First-principles data

cubic perovskite cesium lead tribromide, under an applied pressure of 2 GPa | GGA-PBE | elastic stiffness constant C44 4.23 GPa | Poisson's ratio ν_H in the Hill approximation 0.342 | longitudinal wave speed c_L in a polycrystal 2.877 km s⁻¹ | transverse acoustic velocity v_T in polycrystalline form 1.411 km s⁻¹ | elastic-constant Debye temperature T_D 138.6 K [expt.: CsPbBr3 (Pm-3m): C44 2.45 GPa (at 420 K, by inelastic neutron scattering, on a single crystal)]
wurtzite magnesium telluride (space group P6_3mc) | PET-MAD-S 1.6+D3(BJ) (machine-learned potential) | elastic stiffness constant C44 10.55 GPa | Poisson's ratio ν_H in the Hill approximation 0.345 | longitudinal wave speed c_L in a polycrystal 3.713 km s⁻¹ | transverse acoustic velocity v_T in polycrystalline form 1.805 km s⁻¹ | elastic-constant Debye temperature T_D 187.9 K
CaIn2SbP (space group P6_3mc) | SevenNet-0 (machine-learned potential) | elastic stiffness constant C44 11.60 GPa
Y3CdAlS7 (space group P63) | PET-MAD-S 1.6 (machine-learned potential) | elastic stiffness constant C44 37.81 GPa | Poisson's ratio ν_H in the Hill approximation 0.252 | longitudinal wave speed c_L in a polycrystal 5.033 km s⁻¹ | transverse acoustic velocity v_T in polycrystalline form 2.898 km s⁻¹ | elastic-constant Debye temperature T_D 345.6 K
Ga2AlBi3 (space group P63mc) | GGA-PBE (remark: doubtful) | elastic stiffness constant C44 17.51 GPa | Poisson's ratio ν_H in the Hill approximation 0.258 | longitudinal wave speed c_L in a polycrystal 3.151 km s⁻¹ | transverse acoustic velocity v_T in polycrystalline form 1.800 km s⁻¹ | elastic-constant Debye temperature T_D 184.8 K
wurtzite InN (space group P63mc) | GGA-PBEsol (remark: doubtful) | elastic stiffness constant C44 47.04 GPa | Poisson's ratio ν_H in the Hill approximation 0.326 | empirically predicted hardness H_V 8.014 GPa | longitudinal wave speed c_L in a polycrystal 5.462 km s⁻¹ | transverse acoustic velocity v_T in polycrystalline form 2.773 km s⁻¹ | elastic-constant Debye temperature T_D 371.1 K [expt.: Vickers hardness 11.2 GPa, Debye temperature 660 K (calorimetric, fit over narrow temperature range, heat capacity Debye fit); InN (P63mc): C44 55 GPa (film, grazing-incidence inelastic x-ray scattering)]
RePd9 (space group P-6m2) | PET-OMat-S (machine-learned potential) | elastic stiffness constant C44 32.72 GPa
magnesium cadmium mercury telluride MgCdHgTe3 (space group P3m1) | PET-MAD-S 1.6 (machine-learned potential) | elastic stiffness constant C44 7.60 GPa | Poisson's ratio ν_H in the Hill approximation 0.381 | longitudinal wave speed c_L in a polycrystal 2.958 km s⁻¹ | transverse acoustic velocity v_T in polycrystalline form 1.299 km s⁻¹ | elastic-constant Debye temperature T_D 133.7 K
hcp palladium | EAM (force field) | elastic stiffness constant C44 36.23 GPa | Poisson's ratio ν_H in the Hill approximation 0.381 | longitudinal wave speed c_L in a polycrystal 4.683 km s⁻¹ | transverse acoustic velocity v_T in polycrystalline form 2.051 km s⁻¹ | elastic-constant Debye temperature T_D 280.6 K [expt.: Pd (Fm-3m): Poisson's ratio 0.39 (296 K, annealed); Pd (cubic, Fm-3m): transverse speed of sound 2.005 km/s (0 K); Pd (fcc, Fm-3m): longitudinal speed of sound 4540 m/s (293 K); Pd (phase not stated, 3-layer polytype): Debye temperature 275 K (calorimetric, Debye curve fitted where Cm = half of 3R)]
In2GaSb3 (space group P3m1) | SevenNet-l3i5 (machine-learned potential) | elastic stiffness constant C44 12.11 GPa | Poisson's ratio ν_H in the Hill approximation 0.325 | empirically predicted hardness H_V 2.074 GPa | longitudinal wave speed c_L in a polycrystal 3.152 km s⁻¹ | transverse acoustic velocity v_T in polycrystalline form 1.604 km s⁻¹ | elastic-constant Debye temperature T_D 164.5 K
NaYF4 (space group R-3m), on the lattice of NaInF4 | PET-MAD-S 1.6 (machine-learned potential) | elastic stiffness constant C44 35.01 GPa | Poisson's ratio ν_H in the Hill approximation 0.292 | longitudinal wave speed c_L in a polycrystal 5.448 km s⁻¹ | transverse acoustic velocity v_T in polycrystalline form 2.951 km s⁻¹ | elastic-constant Debye temperature T_D 420.4 K
magnesium tin nitride (space group P3m1), lattice parameters set to MgGeN2 values | MACE-MPA-0 (machine-learned potential) | elastic stiffness constant C44 34.93 GPa | Poisson's ratio ν_H in the Hill approximation 0.414 | longitudinal wave speed c_L in a polycrystal 7.335 km s⁻¹ | transverse acoustic velocity v_T in polycrystalline form 2.808 km s⁻¹ | elastic-constant Debye temperature T_D 408.5 K
CoHgAsBr (space group P3m1) | SevenNet-l3i5 (machine-learned potential) | elastic stiffness constant C44 3.70 GPa | Poisson's ratio ν_H in the Hill approximation 0.378 | longitudinal wave speed c_L in a polycrystal 2.251 km s⁻¹ | transverse acoustic velocity v_T in polycrystalline form 0.998 km s⁻¹ | elastic-constant Debye temperature T_D 116.7 K
Nb-W-Al compound NbWAl10 (space group P312) | MACE-MPA-0 (machine-learned potential) | elastic stiffness constant C44 80.03 GPa
tantalum niobium carbide TaNbC2 (space group P-6m2) | PET-OMat-S (machine-learned potential) | elastic stiffness constant C44 59.74 GPa | Poisson's ratio ν_H in the Hill approximation 0.328 | longitudinal wave speed c_L in a polycrystal 6.244 km s⁻¹ | transverse acoustic velocity v_T in polycrystalline form 3.157 km s⁻¹ | elastic-constant Debye temperature T_D 464.4 K
CGeSi14 (space group P-42m) | GFN1-xTB (tight binding) | elastic stiffness constant C44 60.93 GPa